Computed values

iridium monosilicide [Pnma, #62] by PBEsol on r2SCAN geometries => formation energy per atom -0.7 eV/atom [expt.: formation enthalpy -128 kJ/mol (298 K)]
RhAl [Pm-3m] by DFT (r2SCAN) => formation energy per atom -1.2 eV/atom [expt.: formation enthalpy -212.7 kJ/mol (powder, direct synthesis calorimetry)]